Calculations on rhombohedral Gd₂HPt₆ [R3m] with r2SCAN yield a maximum local moment m_max of 7.01 μB and a μ_0M_s of 1.13 T.

Calculations on monoclinic HfZr₂ [C2/m] with r2SCAN yield a net magnetization of 0.00 μB/atom.

Calculations on hexagonal BBeGd [P6̄m2] with r2SCAN yield a theoretical density of 6.75 g/cm³, an energy above the lowest-energy combination of other phases of 158 meV/atom, a cohesive energy Ec of 4.86 eV/atom and a N(EF) of 0.40 per eV per atom.

Calculations on rhombohedral B₂CaO₆Pb [R3̄] with HSE06+D3 yield a cell volume per atom of 11.4 Å3/atom.

With r2SCAN+rVV10, we obtain for tetragonal AsNaRh₂Zn [I4/mmm] a cell volume per atom of 16.5 Å3/atom.

With VASP (PBEsol with hybrid band edges), we obtain for Nb-doped WS₂ (10^20 cm⁻³) grown at 1100 °C with an anion share of 0.9 (remark: an upper limit) a compensating charge density (log10 of the value in cm⁻³) of 12.

Calculations on hexagonal SnY₂ [P6₃/mmc] with r2SCAN yield a cell volume per atom of 27.7 Å3/atom.

With r2SCAN, we obtain for orthorhombic CrNiP [Pnma] a computed band gap of 0.00 eV.

Calculations on monoclinic Cl₆DyNa₃ [C2] (temperature: 1200) with PET-OMat corrected by r2SCAN+rVV10, by classical dynamics at 300 K yield a linear thermal expansivity at 300 K by molecular dynamics using an interatomic potential corrected by density functional theory of 40.6 ppm/K.

Calculations on cubic AlBaPt [P2₁3] with r2SCAN yield a theoretical density of 7.29 g/cm³, an energy above the lowest-energy combination of other phases of -38 meV/atom, a cohesive energy Ec of 4.69 eV/atom and a N(EF) of 0.61 per eV per atom.

Calculations on cubic W₂Zr(100) [Fd3̄m] with PBE yield a γ_surf of 3.10 J/m^2.

With VASP (PBEsol with hybrid band edges), we obtain for Ge with 50% Si, doped with 10^19.85 cm⁻³ Ga and 10^20 cm⁻³ Sn, grown at 900 °C a log₁₀ of the hole density in cm⁻³ of 19.85, an acceptor ionization energy of 0.0256 eV and a solute supersaturation Δμ of -0.188 eV.

Calculations on Zn2SbI [P-3m1] with r2SCAN+D4 yield a theoretical density of 5.10 g/cm³ and a N(EF) of 0.072 per eV per atom.

Calculations on tetragonal OTeTh [P4/nmm] with HSE06 yield a computed band gap of 0.89 eV. As measured, OTeTh (P4/nmm) has an optical gap of 1.45 eV (at an unstated temperature, by optical absorption, on a single crystal).

Calculations on rhombohedral LiO₃P [R3c] with r2SCAN yield an E_f of -1.99 eV/atom. When LiO3P (monoclinic, P2/c) is measured, the formation enthalpy is -1254.8 kJ/mol, or -2.601 eV/atom (298 K).

With VASP (PBEsol with hybrid band edges), we obtain for silicon–germanium containing 45% germanium and 10^15.1 gallium atoms/cm³, annealed at 675 °C following growth at 700 °C in a hydrogen ambient of 10^−2 bar a log₁₀ of the hole density in cm⁻³ of 15.10 and a solid solubility as log10(atoms/cm³) of 19.79.